Simulation summary

Crystal & Space group & measured & Functional & Result \\
\hline
BaH2TeO2F4 & Pmn2_1, no. 31 & optical gap = 5.9 eV & r2SCAN + spin-orbit coupling & r2SCAN gap with the coupling 5.26 eV \\
GdTl & P4/mmm & - & DFT-r2SCAN & electrons per atom (filled shells, Tl 6p) 2.1; band centre from the Fermi level (filled shells, Tl 6p) -1.82 eV \\
Li2Pu2Br7 & P-1, no. 2 & - & r2SCAN+rVV10 shifted to the HSE06 gap & computed onset above band gap 0.01 eV; onset of direct absorption at 10 per μm 0.70 eV; direct absorption at 589 nm 0.43 per μm; efficiency of an ideal solar cell 0.5 μm thick by direct absorption 13.1 % \\
Rb2KVS4 & Pmmn & - & r2SCAN + spin-orbit coupling & valence spin splitting 0.00 meV; valence spin splitting coefficient α 0.00 eV Å; conduction spin splitting 0.00 meV; conduction spin splitting coefficient α 0.00 eV Å \\
Sc5Ni2Si & I4/mcm, no. 140 & - & DFT-r2SCAN & field gradient Vzz (Ni) -3.95 ×10²¹ V/m²; field gradient's asymmetry (Ni) 0.92; quadrupole coupling size (Ni) 15.5 MHz; highest NQR line (Ni) 8.75 MHz; field gradient Vzz (Si) -0.01 ×10²¹ V/m² \\
La3BiO3 & C2/m, no. 12 & - & DFT-r2SCAN & bulk over shear modulus 2.41; longitudinal sound speed 4.27 km/s; transverse sound speed 2.21 km/s; mean sound speed 2.47 km/s; Debye temperature 261 K; minimum lattice thermal conductivity 0.61 W/(m K) \\
Ca3AuSn3Ge2 & P-62m, no. 189 & - & DFT-r2SCAN & bulk modulus 56 GPa \\
ScZrCoRh & F-43m, no. 216 & - & DFT-r2SCAN & log moment slope with log volume 1.37; hydrostatic bulk modulus 141 GPa \\
K3Y2PuS6 & C2/m, no. 12 & - & r2SCAN+rVV10 shifted to the HSE06 gap & computed onset above band gap 0.58 eV; onset of direct absorption at 10 per μm 4.44 eV; direct absorption at 589 nm 0.00 per μm; efficiency of an ideal solar cell 0.5 μm thick by direct absorption 3.6 % \\
Ba2CdUS6 & C2/m, no. 12 & - & DFT-HSE06 & computed least direct gap 2.03 eV; computed band gap with spin-orbit coupling 1.79 eV; computed least direct gap with spin-orbit coupling 1.79 eV \\
Sr6PdN & C2/m, no. 12 & - & r2SCAN+rVV10 & field gradient Vzz (N) -0.39 ×10²¹ V/m²; field gradient's asymmetry (N) 0.10; quadrupole coupling size (N) 0.194 MHz; highest NQR line (N) 0.151 MHz \\
spinel Y2CdSe4 & - & - & r2SCAN+rVV10 shifted to the HSE06 gap & refractive index at long wavelengths 2.50; electronic permittivity 6.25; refractive index at 589 nm 2.68; onset of direct absorption at 1 per μm 1.66 eV; computed onset above band gap 0.18 eV; onset of direct absorption at 10 per μm 3.37 eV \\
PaRuPt2 & P4/mmm, no. 123 & - & DFT-r2SCAN & colour CIELAB (L*) 75; colour CIELAB (a*) -1; colour CIELAB (b*) -3; colour CIELAB (C*) 3 \\
Pb2MgCl6 & P4_2/mnm, no. 136 & - & DFT-r2SCAN & r2SCAN gap without the coupling 4.07 eV \\
Na2Cu7O2(SeO3)4Cl4 & P-1, no. 2 & - & r2SCAN+U & formation energy -1.0 eV per atom \\
Ca2Rh3Ir & P6_3/mmc, no. 194 & - & DFT-r2SCAN & states at the Fermi level per eV per atom of its element (Ca 3d) 0.13; states at the Fermi level per eV per atom of its element (Rh 4d) 0.76; states at the Fermi level per eV per atom of its element (Ir 5d) 0.73 \\